Calculated properties

MgHfTa2 in Pmm2 (at 8 GPa) was studied in GGA-PBEsol, where its cell length a equals 2.922 Å, its unit cell dimension b equals 4.873 Å, its length of lattice vector c equals 5.074 Å, its ρ equals 12.98 g/cm^3, its mean NN distance equals 2.915 Å and its average Ta-site bond length (12 nearest neighbors) equals 2.945 Å.

Within CHGNet 0.3.0 (machine-learned potential), beta-TaNO is found to have a lowest optical phonon frequency at Γ (imaginary shown as negative) of 93.39 cm^-1.

When KI (rocksalt, Fm-3m) at ambient pressure is measured, the band gap is 6.3 eV (80 K, direct, Γ15(3/2)-Γ1 interband threshold, optical absorption). rock-salt potassium iodide (at 1.5 GPa) was studied in GW (G₀W₀@LDA), where its calculated E$_{g}$ equals 6.17 eV.

MgCdW$_{2}$O$_{8}$ in P2, No. 3 was studied in HSE06@PBE, where its calculated E$_{g}$ (direct) equals 4.955 eV.

In experiments on Sc0.5Nb0.5Fe2 (alloy, P63/mmc) at ambient pressure, the saturation moment per atom is 0.1433 μB (4 K, magnetometry). Within GGA-PBE, ScNbFe4 in P-6m2 (at 2.5 GPa) is found to have a magnetic moment of 0.94 μB per atom.

AlVO2Se2 in P-6m2 was studied in PBE+D3(BJ), where its magnetic moment equals 0.07 μB per atom.

MnInGaO4 in R3m was studied in SevenNet-l3i5 (machine-learned potential) (remark: not the ground state; without LO-TO splitting), where its highest-frequency Γ mode without LO–TO splitting equals 573 cm^-1.

In the lab, TiN (Fm-3m) shows a bulk modulus of 325 GPa (cubic). Within GGA-PBE, rock-salt titanium mononitride in Fm$\bar{3}$m, No. 225 is found to have a K$_{0}$ of 276 GPa.

Within GGA-PBE, Pt$_{2}$CuAl in P4/mmm, No. 123 (-1.5% [110] uniaxial strain) is found to have a volume per atom of 14.1 Å^3/atom.

Na$_{3}$VP$_{2}$Cl$_{2}$ in Fmm2, No. 42 was studied in GGA-PBE, where its cell length a equals 8.666 Å, its unit cell dimension b equals 8.894 Å, its length of lattice vector c equals 11.96 Å, its ρ equals 1.822 g/cm^3 and its mean NN distance equals 2.434 Å.

Within GGA-PBEsol, a sheet of HfNbS4 is found to have an electron work function of 5.46 eV.

L10 NiPd (+3.6% shear deformation between [100] and [001]) was studied in GGA-PBE, where its magnetic moment equals 0.52 μB per atom.

Within GGA-PBE, Sr$_{2}$PtTeO$_{6}$ in I4/m, No. 87 (biaxial ε$_{∥}$ = +1.5%, (100) plane) is found to have a volume per atom of 14.1 Å^3/atom.

HgMnTe$_{2}$ in R3m, No. 160 (in the unit cell of CdMnTe$_{2}$) was studied in GGA-PBE, where its calculated E$_{g}$ equals 0.00 eV.

TlSrLaWO$_{6}$ in F$\bar{4}$3m, No. 216 was studied in PET-OMat-S (machine-learned potential), where its volume per atom equals 16.2 Å^3/atom.

Within r²SCAN, HfZrO$_{4}$ (HZO) in P$\bar{4}$2$_{1}$m, No. 113 is found to have a volume per atom of 12.6 Å^3/atom.